Simulation summary

* ordered IrIn0.2Ga0.8 (space group P4/mmm, tetragonal), (001) facet: r2SCAN meta-GGA work function 3.73 eV
* Os3HfB4 (space group P6_3/m, hexagonal): r2SCAN meta-GGA volume 10.7 Å³/atom
* InSmBa2Te5 (space group Cmc2_1, orthorhombic): HSE06 hybrid DFT (remark: 4f levels left out) theoretical band gap 1.35 eV
* MoSe2: monolayer MoSe2 with 1 F, 2 Mo, 1 O and 2 H added, structure 6dc969: r2SCAN meta-GGA energy from the start -1.25 eV
* Ti Σ7(21-30) grain boundary with two Ca atoms: DFT (PBE) boundary energy -0.437 J/m², segregation energy -1.21 eV per solute, segregation energy of the least bound solute -1.15 eV
* BiAgCs2Cl6 double perovskite (space group Fm-3m, cubic): vdW-DF3-opt2 net magnetic moment 0.00 μB/atom
* TaAs (space group I4_1md, tetragonal), (001) facet: r²SCAN+rVV10 surface energy 2.59 J/m2
* defect chalcopyrite In2ZnSe4: r2SCAN meta-GGA volume 27.5 Å³/atom; vs experimental value: volume = 26.60 Å³/atom (diffraction)
* TcTiGe (space group P-62m, hexagonal): BEEF-vdW net magnetic moment 0.00 μB/atom
* Al-doped 4H-SiC (N_Al = 10^20.25 cm⁻³, T_growth = 2200 °C, anion share = 1): HSE06 with charged-cell correction acceptor level 0.213 eV
* GeO2 incorporating 5% SnO2 and 10^16 aluminum atoms per cm³, grown at 800 °C with anion share 1 under a hydrogen pressure of 10^0 bar and subsequently heat-treated at 800 °C: VASP (PBEsol) (remark: hydrogen from H2 or its compound with the anion, whichever gives it the lower chemical potential) Fermi level at 300 K 0.217 eV, acceptor level 0.114 eV, log10 of the solubility per cm³ 20.53, supersaturation -1.62 eV
* HfO2: the (−111) surface of monoclinic HfO2 with 5 F and 1 H added, and 2 O removed, structure 73be28: r2SCAN meta-GGA energy from the start -1.74 eV